1. monoclinic GaCdCuS₃ (space group Cm): perturbation theory (r²SCAN) high-frequency dielectric constant used as input to AMSET 7.2
2. trigonal barium metatantalate (space group P3̄1m): HSE theoretical bandgap energy 5.96 eV; vs lab value: BaTa2O6 (orthorhombic): band gap = 4.1 eV
3. tetragonal AlKTe₂ (space group I4/mcm), (100) facet: r²SCAN+rVV10 specific surface energy 0.31 J/m^2
4. MnCr2O8 (space group P-1): r²SCAN+U magnetization M 0.00 μB/atom
5. orthorhombic Ga₄CuCa (space group Cmcm): revTPSS formation energy from the elements -0.36 eV/atom
6. Ti4CuGa5 (space group P4/m): r²SCAN mass density 6.64 g/cm3, energy relative to the most stable decomposition products 25 meV/atom, crystal binding energy relative to isolated atoms 4.13 eV/atom, D(E_F) 0.59 per eV per atom
7. orthorhombic Al₂Ga₂SmCa (space group Imm2): isotropic Eliashberg theory in r²SCAN isotropic Migdal–Eliashberg critical temperature 1.7 K
8. TiTaN (space group P4/nmm): GGA-PBEsol bulk modulus B 250 GPa
9. monoclinic Th₂C₂Te (space group C2/c): r²SCAN formation energy from the elements -0.92 eV/atom
10. 4H-SnS2 (space group P63mc): an optimally tuned hybrid (PBE-based) tuned SR EXX fraction 20.7 %, Wannier spread Ω of the orbital used for tuning 2.41 Å²
11. TlPbSe2 (space group Pmmn): vdW-DF3-opt2 formation energy from the elements -0.39 eV/atom
12. monoclinic FeCu₂Na₃O₆ (space group C2/m), temperature: 300: Boltzmann equation in the hybrid HSE06 average frequency-normalised phonon broadening at room temperature at the HSE06 level 1.5 %, relative coherence contribution to the lattice thermal conductivity at room temperature (BTE, HSE06) 4.62 %
13. orthorhombic Cu₂BS₃ (space group Cmc2₁), (100) facet: r²SCAN specific surface energy 0.39 J/m^2
14. orthorhombic Cd₂HgTe₂Se (space group Cmc2₁): a photodiode's simulation (drift-diffusion, with HSE06's gap and carriers and r²SCAN+rVV10's spectrum) PD bandwidth 30.75 GHz, bandwidth-efficiency product (BEP) 28.59 GHz, photocurrent density at saturation 6409.0 A/cm², quantum efficiency at a wavelength of 850 nm 93 %
15. orthorhombic InYTe₃ (space group Cmc2₁): HSE06+D3 theoretical bandgap energy 0.56 eV
16. monoclinic Sc₆N₅ (space group C2/m): r²SCAN electrical resistivity of a square nanowire 8 nm wide at room temperature (r2SCAN, with any SOC correction) 43.4 μΩ·cm, Drude momentum relaxation time of electrons at room temperature in r2SCAN, with any spin-orbit coupling correction included 28.4 fs, ρ_ph(77 K) from Ziman's formula (r2SCAN, with any SOC correction) 0.54 μΩ·cm, plasma frequency (r2SCAN, with any SOC correction) 3.03 eV, temperature coefficient of the phonon-limited resistivity at room temperature (r2SCAN, with any spin-orbit correction) 0.521 % per K, maximum-to-minimum directional resistivity ratio from r2SCAN with any spin-orbit coupling correction 1.28
17. hexagonal InPt₂Y (space group P6₃/mmc): the bands' velocities (r²SCAN, with PBEsol's spin-orbit correction) plasma frequency (r2SCAN, with any SOC correction) 4.42 eV
18. orthorhombic Nb₂HfC₂ (space group Immm): r²SCAN mean atomic volume 13.9 A^3/atom
19. monoclinic Lu₆Ge₄O₁₇ (space group P2/c): HSE mean atomic volume 13.7 A^3/atom; vs lab value: volume = 13.47 Å³/atom (diffraction)
20. In4BiP3 (space group Amm2), (124) surface: r²SCAN+rVV10 specific surface energy 0.60 J/m^2
21. tetragonal InMn₂Ti₃ (space group P4/mmm): r²SCAN mean atomic volume 15.0 A^3/atom
22. MnCuSb2 (space group P-3m1): r²SCAN mass density 7.42 g/cm3, energy relative to the most stable decomposition products 45 meV/atom, crystal binding energy relative to isolated atoms 3.12 eV/atom, D(E_F) 0.40 per eV per atom
23. monoclinic HgGeP₂O₈ (space group C2/m): HSE formation energy from the elements -1.86 eV/atom
24. tetragonal CoFe₄Ge (space group P4/mmm): r²SCAN+DMFT at 600 K with a fixed double counting, paramagnetic, with an assumed rate for phonons DMFT resistivity at 600 K 125 μΩ·cm, Seebeck coefficient S at T = 600 K from dynamical mean-field theory 6.8 uV/K